Computed values

Bi2Te2S (space group R-3m), +3.6% equibiaxial strain in (0001) / r2SCAN+rVV10 / atomic volume: 32.9 Å^3/atom [experiment: unstrained Bi2Te2S (R-3m): volume 32.29 Å³/atom (diffraction)]
Sn2SrPbO6 (space group P4mm) / PBE / atomic volume: 14.0 Å^3/atom
AuAg2Cl3 (space group P-3m1) / PET-OMAD-S (machine-learned potential) / atomic volume: 20.2 Å^3/atom
tsumoite (bismuth monotelluride) / PBE+D3(BJ) / atomic volume: 33.5 Å^3/atom [experiment: volume 33.94 Å³/atom (diffraction)]
CdMg4Se5 (space group I-4m2) / PET-OMat-S (machine-learned potential) / atomic volume: 27.5 Å^3/atom
MoTi4N5 (space group C2/m), -3% equibiaxial strain in (001) / PBEsol / atomic volume: 9.0 Å^3/atom
zinc-blende boron monophosphide / PET-OMAD-S (machine-learned potential) / atomic volume: 11.5 Å^3/atom [experiment: volume 11.68 Å³/atom (diffraction)]
GePbCSn (space group P3m1), +3% equibiaxial strain in (0001) / PET-OMat-S (machine-learned potential) / atomic volume: 25.8 Å^3/atom
scandium sesquioxide (space group P-3m1) / rigid-ion Morse (force field) / atomic volume: 11.7 Å^3/atom [experiment: Sc2O3 (Ia-3): volume 11.92 Å³/atom (diffraction)]
AlGa2N3 (space group P-6m2) / PBE+D3(BJ) / atomic volume: 15.2 Å^3/atom
MgAs2O5 (space group Cmcm) / PBEsol / atomic volume: 11.8 Å^3/atom
PdBrI (space group R3m) / rev-vdW-DF2 / atomic volume: 26.2 Å^3/atom
tantalum(IV) carbide (space group P6_3/mmc), under 10 GPa pressure / PBE / atomic volume: 11.4 Å^3/atom [experiment: TaC (Fm-3m) at ambient pressure: volume 11.04 Å³/atom (diffraction)]
diniobium pentoxide (space group Pmmn) / PET-OMat-S (machine-learned potential) / atomic volume: 14.7 Å^3/atom [experiment: Nb2O5 (C2/c): volume 11.91 Å³/atom (diffraction)]
Ni3PtSiGe3 (space group Pm), under uniaxial strain of -2.4% in the [001] direction / SevenNet-0 (machine-learned potential) / atomic volume: 14.0 Å^3/atom
AlGaScN3 (space group I4mm) / LDA / atomic volume: 9.5 Å^3/atom
GaAlAs2 (space group P3m1) / PET-OMat-S (machine-learned potential) / atomic volume: 23.7 Å^3/atom
WTiNb2S8 (space group Cm) / MACE-MPA-0 (machine-learned potential) / atomic volume: 22.3 Å^3/atom
Al2GaSb3 (space group P3m1) / PBEsol / atomic volume: 29.1 Å^3/atom
SnPb4Se4Te (space group R3m) / LDA / atomic volume: 28.7 Å^3/atom
AlGa4InSb6 (space group Cm) / PBE / atomic volume: 31.1 Å^3/atom
W2NbS6 (space group P-3m1), under 3 GPa pressure / r2SCAN+rVV10 / atomic volume: 17.5 Å^3/atom
LuCsC2O6 (space group C2/c) / r2SCAN / atomic volume: 15.2 Å^3/atom
rhombohedral perovskite lanthanum aluminium oxide, under 2 GPa pressure / PBE / atomic volume: 11.1 Å^3/atom [experiment: LaAlO3 (R-3c) at ambient pressure: volume 11.05 Å³/atom (diffraction)]
Mo7Ag (space group Im-3m) / PBEsol / atomic volume: 15.4 Å^3/atom
Ba3Al2SnO8 (space group Cm) / rigid-ion Morse (force field) / atomic volume: 13.6 Å^3/atom
titanium orthosilicate (space group Cmmm) / PET-OMat-S (machine-learned potential) / atomic volume: 9.4 Å^3/atom
Si8Ge7C (space group F-43m) / GFN1-xTB (tight binding) / atomic volume: 21.3 Å^3/atom
ruthenium monosilicide (space group P6_3/mmc), from an initial WZ structure / MACE-MPA-0 (machine-learned potential) / atomic volume: 17.0 Å^3/atom
AlGa2SbAs2 (space group I-4m2) / PET-OMAD-S (machine-learned potential) / atomic volume: 24.6 Å^3/atom
InLi3F6 (space group Fm-3m) / PBEsol / atomic volume: 12.6 Å^3/atom
LaYAl2O6 (space group I-42m), +1.5% biaxial strain in the (001) plane / SevenNet-0 (machine-learned potential) / atomic volume: 10.9 Å^3/atom